DFT results

[DFT (PBEsol)] BaSrZr2O6 in Amm2 (remark: doubtful): mh* (harmonic average over directions) = 1.312 m0
[DFT (PBE)] L10 AuAg in P4/mmm, +1% biaxial strain in the (100) plane: density of states within about 0.2 eV of the Fermi energy = 0.252 states/eV per atom, average electron speed at the Fermi level = 11.38 10⁵ m/s, energy difference ΔE with respect to the unstrained lattice = 1.970 meV atom⁻¹, mean biaxial stress (tension positive) = 1.814 GPa
[DFT (PBEsol)] rhombohedral In4AsSb3 in R3m, on the lattice of Ga4AsSb3: computed bandgap energy = 0.00 eV
[GW (G₀W₀@LDA)] rhombohedral LiICl2 in R-3m: computed bandgap energy = 3.82 eV
[WC] rock-salt TiN in Fm-3m, +0.75% uniaxial strain along [110]: density of states within about 0.2 eV of the Fermi energy = 0.407 states/eV per atom, average electron speed at the Fermi level = 7.249 10⁵ m/s
[DFT (PBEsol)] AlB2-type niobium diboride, at 2.5 GPa: density of states within about 0.2 eV of the Fermi energy = 0.339 states/eV per atom, average electron speed at the Fermi level = 8.224 10⁵ m/s
[DFT (PBEsol)] HfSiO4 in R-3m: mh* (harmonic average over directions) = 0.927 m0
[PBE+U] tetragonal LCO in P4/mmm: computed bandgap energy = 0.00 eV
[rigid-ion Morse (force field)] monoclinic zirconium dioxide: V/N = 11.8 Å³ per atom [measured: volume = 11.88 Å³/atom (diffraction)]
[DFT-LDA] TaNbCN in Pm: density of states within about 0.2 eV of the Fermi energy = 0.592 states/eV per atom
[GFN1-xTB (tight binding)] RuCo3Si8 in Cmmm, at 10 GPa: V/N = 13.6 Å³ per atom
[optB88-vdW] tetragonal Li4NaF5 in I4/mmm (remark: doubtful: it includes the strain energy of another functional's geometry): enthalpy of formation = -3.10 eV per atom
[MACE-MPA-0 (machine-learned potential)] orthorhombic Pb2ZrSnO6 in Pmm2: enthalpy of formation = -2.07 eV per atom
[DFT (PBE)] GeSi2O6 in C2, +2% biaxial strain in the (001) plane: energy difference ΔE with respect to the unstrained lattice = 2.088 meV atom⁻¹, mean biaxial stress (tension positive) = 1.463 GPa
[DFT (PBE)] monoclinic Co5PdNi in Cm, -2% biaxial strain in the (001) plane: V/N = 11.4 Å³ per atom
[DFT-LDA] Nb2W2Mo in I4/mmm, +4.5% biaxial strain in the (001) plane: V/N = 16.9 Å³ per atom
[DFT (PBE)] orthorhombic PtNi3Si4 in Cmc21, -1.6% uniaxial strain along [010]: density of states within about 0.4 eV of the Fermi energy = 0.285 states/eV per atom, energy difference ΔE with respect to the unstrained lattice = 1.889 meV atom⁻¹, uniaxial stress σ (positive in tension) = -2.643 GPa
[DFT (PBEsol)] rhombohedral cadmium metastannate in R32, +0.75% uniaxial strain along [1-100]: V/N = 13.0 Å³ per atom
[GFN1-xTB (tight binding)] monoclinic Ti2ZrMoS8 in C2/m (remark: without LO-TO splitting): highest optical phonon frequency at Γ = 338 cm-1
[PW91] layered perovskite strontium orthotitanate, -2% biaxial strain in the (110) plane: V/N = 13.6 Å³ per atom [measured: unstrained Sr2TiO4 (I4/mmm): volume = 13.58 Å³/atom (diffraction)]
[DFT (PBE)] tetragonal PbAl2HfO6 in I-42m: mh* (harmonic average over directions) = 0.754 m0
[DFT (PBEsol)] Sn5Ge in F222: V/N = 25.4 Å³ per atom
[SevenNet-l3i5 (machine-learned potential)] orthorhombic Ni3Zn3GaSb in Amm2, at 8 GPa: V/N = 13.3 Å³ per atom
[SevenNet-0 (machine-learned potential)] ScSbSeTe2, two-dimensional (2D) nanosheet, +2% biaxial strain in its plane: lowest optical phonon frequency at Γ (imaginary shown as negative) = 35.35 cm-1